DFT results

Task: estimate the r2SCAN with HSE06 band edges result for the Rh/CdTe(110) interface (remark: this method failed a lab check: a barrier's change between two contacts on one III–V crystal; this method failed a lab check: a barrier's change between two nitrides or other such compounds on Si or Ge).
Answer: n-type Schottky barrier 0.0255 eV and p-type Schottky barrier 1.22 eV

Task: estimate the r2SCAN+rVV10 result for NbIr₃(100) grown on RbLaS₂(101̄4) (remark: this method failed a lab check: work of separation).
Answer: work of separation 1.59 J m-2

Task: estimate the r2SCAN+rVV10 result for a cubic YH<sub>2</sub>(111)/orthorhombic Al<sub>2</sub>TiO<sub>5</sub>(010) junction (remark: this method failed a lab check: work of separation).
Answer: work of separation 1.41 J m-2

Q: What does r2SCAN+rVV10 give for a tetragonal InGaSb<sub>2</sub>(100) [zincblende (110)]/cubic K<sub>2</sub>O(110) junction?
A: The work of separation is 1.15 J m-2, the shortest interatomic distance across the interface is 1.87 Å and the interface dipole Δ is 3.76 eV.

Q: What does r2SCAN+rVV10 with HSE06 band edges give for the 2D heterostructure ZrNCl/PbI<sub>2</sub> (remark: this method failed a lab check: barrier for holes)?
A: The valence band offset ΔE<sub>v</sub> (positive if lower in ZrNCl) is 0.630 eV.

Q: What does HSE06 + spin-orbit coupling give for In<sub>0.4375</sub>Al<sub>0.5625</sub>As<sub>0.6875</sub>Sb<sub>0.3125</sub>/In<sub>0.4375</sub>Al<sub>0.5625</sub>As<sub>0.3125</sub>Sb<sub>0.6875</sub>, strained to InAs (001)?
A: The conduction band offset ΔE<sub>c</sub> (positive if lower in In<sub>0.4375</sub>Al<sub>0.5625</sub>As<sub>0.6875</sub>Sb<sub>0.3125</sub>) is 0.302 eV, the valence band offset ΔE<sub>v</sub> (positive if lower in In<sub>0.4375</sub>Al<sub>0.5625</sub>As<sub>0.3125</sub>Sb<sub>0.6875</sub>) is -0.248 eV, the calculated band gap of In<sub>0.4375</sub>Al<sub>0.5625</sub>As<sub>0.6875</sub>Sb<sub>0.3125</sub> is 1.03 eV and the calculated band gap of In<sub>0.4375</sub>Al<sub>0.5625</sub>As<sub>0.3125</sub>Sb<sub>0.6875</sub> is 1.08 eV.

Task: estimate the r²SCAN result for amorphous Hf0.6Nb0.4O2.2 on 4H-SiC (remark: a learned potential made the glass).
Answer: ρ (insulator) 6.23 g/cm3 and optical permittivity of the dielectric 3.92

Q: What does HSE06 + spin-orbit coupling give for GaSb/In<sub>0.75</sub>Al<sub>0.0625</sub>Ga<sub>0.1875</sub>As, strained to GaSb (001)?
A: The conduction band offset ΔE<sub>c</sub> (positive if lower in GaSb) is -0.806 eV, the valence band offset ΔE<sub>v</sub> (positive if lower in In<sub>0.75</sub>Al<sub>0.0625</sub>Ga<sub>0.1875</sub>As) is 0.516 eV, the calculated band gap of GaSb is 0.589 eV and the calculated band gap of In<sub>0.75</sub>Al<sub>0.0625</sub>Ga<sub>0.1875</sub>As is 0.299 eV.

Task: estimate the r2SCAN+rVV10 result for a fcc Au(111)/trigonal CaMg<sub>2</sub>N<sub>2</sub>(0001) junction.
Answer: shortest interatomic distance across the interface 2.67 Å and interface dipole Δ 2.03 eV

Task: estimate the r2SCAN+rVV10 with HSE06 band edges result for perovskite YScO<sub>3</sub>(001) with a tetragonal Mo<sub>3</sub>B<sub>2</sub>(100) overlayer (remark: this method failed a lab check: a barrier's change between two metals on one substrate).
Answer: n-type Schottky barrier 2.75 eV and p-type Schottky barrier 3.55 eV

Q: What does r2SCAN+rVV10 with HSE06 band edges give for a cubic CdS(110)/orthorhombic BaTiO<sub>3</sub>(010) stack?
A: The valence band offset ΔE<sub>v</sub> (positive if lower in BaTiO<sub>3</sub>) is 1.35 eV and the conduction band offset ΔE<sub>c</sub> (positive if lower in BaTiO<sub>3</sub>) is -0.0582 eV.

Q: What does r2SCAN+rVV10 give for ZrNi<sub>2</sub>Al<sub>5</sub> (space group #139)?
A: The work of adhesion to Al(111) (r2SCAN+rVV10) is 2.65 J m-2.

Q: What does r2SCAN+rVV10 give for a cubic LaPd<sub>3</sub>(100)/tetragonal InGaSb<sub>2</sub>(001) [zincblende (100)] junction?
A: The shortest interatomic distance across the interface is 2.45 Å and the interface dipole Δ is 0.553 eV.

Q: What does HSE give for tetradymite-type Bi<sub>2</sub>TeSe<sub>2</sub>?
A: The calculated E<sub>gap</sub> is 1.2 eV.
Experiment gives Bi2TeSe2 (alloy, R-3m) a band gap of 0.25 eV (ARPES at 10-80 K).

Task: estimate the r2SCAN with HSE06 band edges result for amorphous Al<sub>2</sub>O<sub>3</sub> with a ReTi metal gate (remark: a learned potential made the glass; doubtful).
Answer: p-type Schottky barrier 4.47 eV

Task: estimate the r2SCAN+rVV10 result for a fcc Au(100)/orthorhombic KNbO<sub>3</sub>(100) junction.
Answer: shortest interatomic distance across the interface 3.46 Å and interface dipole Δ 0.902 eV

Q: What does r2SCAN+rVV10 give for a trigonal Co<sub>2</sub>AlSi<sub>2</sub>(11-20)/hexagonal MoS<sub>2</sub>(0001) junction?
A: The shortest interatomic distance across the interface is 2.17 Å and the interface dipole Δ is 0.185 eV.

Q: What does r2SCAN+rVV10 with HSE06 band edges give for P-3m1 MgI2(0001) on Cmcm KCuO2(010), fit 2?
A: The valence band offset ΔE<sub>v</sub> (positive if lower in KCuO<sub>2</sub>) is -2.17 eV and the conduction band offset ΔE<sub>c</sub> (positive if lower in KCuO<sub>2</sub>) is -0.978 eV.

Q: What does r2SCAN+rVV10 give for bilayer SnSeS (remark: this method failed a lab check: work of separation)?
A: The work of separation is 0.253 J m-2.

Task: estimate the r2SCAN+rVV10 result for a hexagonal Mg(0001)/X<sub>1</sub>-La<sub>2</sub>SiO<sub>5</sub>(010) junction, lattice match 2.
Answer: shortest interatomic distance across the interface 2.02 Å and interface dipole Δ 1.58 eV

Task: estimate the r2SCAN+rVV10 result for a rock-salt TmN(100)/trigonal SiO<sub>2</sub>(01-11) junction.
Answer: work of separation 1.69 J m-2, shortest interatomic distance across the interface 1.71 Å and interface dipole Δ -1.67 eV

Q: What does r2SCAN+rVV10 give for an orthorhombic PdSe<sub>2</sub>(001)/c-BN(100) junction?
A: The work of separation is 0.492 J m-2, the shortest interatomic distance across the interface is 2.17 Å and the interface dipole Δ is -0.564 eV.

Q: What does r2SCAN+rVV10 with HSE06 band edges give for a rock-salt KF(100)/cubic Si(110) stack, lattice match 2?
A: The valence band offset ΔE<sub>v</sub> (positive if lower in Si) is -5.31 eV and the conduction band offset ΔE<sub>c</sub> (positive if lower in Si) is 1.98 eV.

Q: What does r2SCAN+rVV10 give for the 2D heterostructure WSe<sub>2</sub>/HfSe<sub>2</sub>?
A: The binding energy between the layers is 15.6 meV Å⁻², the interlayer separation is 3.52 Å and the interface dipole Δ is -0.0436 eV.